First-principles data

| formula | space group | system | functional | volume per atom [Å^3/atom] | measured |
|---|---|---|---|---|---|
| PbZrN2 | P3m1 | at 1.5 GPa | PBE+D3(BJ) | 18.9 | - |
| PtGeO$_{2}$ | P4mm | - | rev-vdW-DF2 | 13.9 | - |
| Cu3TeS3Cl | R3m | - | SevenNet-0 (machine-learned potential) | 20.5 | volume 20.25 Å³/atom (diffraction) |
| Ga$_{7}$P$_{5}$As$_{2}$ | R3m | +3% biaxial strain in the (10-10) plane | SevenNet-0 (machine-learned potential) | 22.3 | - |
| ordered Cd$_{0.5}$Zn$_{0.5}$Se | P3m1 | - | PBE+D3 | 25.8 | - |
| TiMoN | I4$_{1}$md | -1.2% uniaxial strain along [100] | GGA-PBEsol | 11.8 | - |
| Ta3NbC4 | Pm-3m | - | GGA-PBE | 11.2 | - |
| Zn$_{2}$HfSnN$_{4}$ | Pc | - | GGA-PBE | 13.8 | - |
| Nb$_{6}$InPb | Pm$\bar{3}$ | -1.5% biaxial strain in the (001) plane | GGA-PBEsol | 18.1 | - |
| ordered Si$_{0.5}$Ge$_{0.5}$ | C2/c | - | GGA-PBE | 22.1 | - |
| NaTiNb$_{2}$O$_{6}$ | P4/mmm | - | GGA-PBE | 12.6 | - |
| MoSTe | R3m | -3% biaxial strain in the (0001) plane | PET-OMAD-S+D3(BJ) (machine-learned potential) | 18.4 | - |
| Li$_{2}$MgPb | P6$_{3}$/mmc | - | r²SCAN | 22.4 | Li2MgPb (Fm-3m): volume 19.49 Å³/atom (diffraction) |
| InGaSTe | Pmn21 | - | GGA-PBEsol | 25.1 | - |
| NbSiC$_{2}$ | P3m1 | +0.8% biaxial strain in the (0001) plane | GGA-PBE | 12.5 | - |
| YGa2N3 | P3m1 | - | GGA-PBE | 13.9 | - |